According to HSE06, the neutral point defect $\mathrm{Vac_{O}}$ (next to 5 Cd and 1 Zn) in Cd$_3$ZnO$_4$ (Cmmm, No. 65) (32-atom supercell) has a calculated widest gap near the Fermi level of 0.574 eV and a calculated gap between filled and empty levels of 0.574 eV. Measurements on undoped Cd3ZnO4 (alloy, Fm-3m) find an optical gap of 2.8 eV.
According to PBEsol, Ba substituting for K in Rb2KNbO4 (I-42m) (1 in 4) has a substitution energy of -0.28 eV.
According to r2SCAN+rVV10, the point defect $\mathrm{Cl_{S}}$ (site 8 of 10) in Hf$_2$ZrTi$_2$S$_{10}$ (P3m1, No. 156) (sublattice concentration 1/30) has a lattice constant a of 3.554 Å, a lattice constant c of 29.10 Å, a mean distance from the doped site to its 3 nearest neighbours of 2.659 Å and a change in volume per atom of -0.200 %.
According to r2SCAN+SOC, the point defect $\mathrm{Ga_{Si}}$ in PtPdSi (P4/nmm, No. 129) (sublattice concentration 1/8) has a substitution energy of -0.14 eV.